Simulation summary

1. BAlAsSb (R3m, no. 160): PBE cell volume per atom 21 Å^3/atom
2. Al2LaGe2 (P-3m1, no. 164): PBE cell volume per atom 23 Å^3/atom [measured: volume = 22.43 Å³/atom (diffraction)]
3. GaInN2 (Pmn21, no. 31): GFN1-xTB (tight binding) cell volume per atom 15 Å^3/atom
4. AlAg5 (P2/m, no. 10): LDA cell volume per atom 16 Å^3/atom
5. Mo2WSe6 (Cm, no. 8): PET-OMat-S+D3(BJ) (machine-learned potential) cell volume per atom 20 Å^3/atom
6. SnCdPbSe3 (Cm, no. 8): PET-OMat-S (machine-learned potential) cell volume per atom 27 Å^3/atom
7. CdSr3Ba2O6 (Pmm2, no. 25): PBEsol cell volume per atom 17 Å^3/atom
8. HfO2 (P42/nmc): PBEsol cell volume per atom 11 Å^3/atom [measured: HfO2 (P21/c): volume = 11.53 Å³/atom (diffraction)]
9. PdCo6 (C2/m, no. 12): MEAM (force field) cell volume per atom 12 Å^3/atom
10. Pd3W3Si2Ge (P-6, no. 174): LDA cell volume per atom 14 Å^3/atom
11. indium(II) selenide (InSe) (Pnnm, no. 58): PET-MAD-S 1.6+D3(BJ) (machine-learned potential) cell volume per atom 27 Å^3/atom
12. Li2CsCl3 (Cmcm, no. 63): PBEsol cell volume per atom 26 Å^3/atom
13. SrLiNaGeS4 (I-4, no. 82): PET-OMAD-S (machine-learned potential) cell volume per atom 22 Å^3/atom
14. 4H-metallic silver (P63/mmc, no. 194): PBE+rVV10L cell volume per atom 17 Å^3/atom [measured: volume = 18.04 Å³/atom (diffraction)]
15. Hg4Te3S (P-43m, no. 215): PET-OMat-S (machine-learned potential) cell volume per atom 34 Å^3/atom
16. tantalum(IV) oxide (TaO2) (I41/amd, no. 141): r²SCAN cell volume per atom 12 Å^3/atom [measured: TaO2 (I41/a): volume = 11.31 Å³/atom (diffraction)]
17. In2PAs (P-4m2, no. 115): PET-OMAD-S+D3(BJ) (machine-learned potential) cell volume per atom 26 Å^3/atom
18. wolframite-type ScNbO4 (P2/c): r²SCAN cell volume per atom 12 Å^3/atom
19. NiPtSiGe (P4mm, no. 99): PBEsol cell volume per atom 14 Å^3/atom
20. AlIn2ScN4 (Pmmm, no. 47): PBE cell volume per atom 12 Å^3/atom
21. Nb3V2TaN6 (P-62m, no. 189): PBE cell volume per atom 10 Å^3/atom
22. Zr3HfSe8 (P-3m1, no. 164): PBE+D3(BJ) cell volume per atom 24 Å^3/atom
23. SrMg2N2 (P-3m1): PET-OMAD-S (machine-learned potential) cell volume per atom 14 Å^3/atom
24. ScAlSe3 (P3m1): r²SCAN+D3(BJ) cell volume per atom 24 Å^3/atom
25. SnZrO4 (I41/a, no. 88): MACE-MPA-0+D3(BJ) (machine-learned potential) cell volume per atom 12 Å^3/atom
26. Sr3BaH6N2Se12 (P-6, no. 174): PET-MAD-S 1.6+D3(BJ) (machine-learned potential) cell volume per atom 22 Å^3/atom
27. In2SeS (R3m, no. 160): PBE+D3(BJ) cell volume per atom 28 Å^3/atom
28. HfZrN2 (I41/amd): PBE cell volume per atom 12 Å^3/atom
29. WC-type ZrS (P-6m2): PBE cell volume per atom 18 Å^3/atom [measured: ZrS (P4/nmm): volume = 19.88 Å³/atom (diffraction)]
30. SnMg3 (Cmmm, no. 65): PET-OMat-S (machine-learned potential) cell volume per atom 23 Å^3/atom
31. Hf2ZrTi3NiAl2 (Pm): LDA cell volume per atom 17 Å^3/atom
32. SnGe (Iba2, no. 45): PET-OMAD-S (machine-learned potential) cell volume per atom 26 Å^3/atom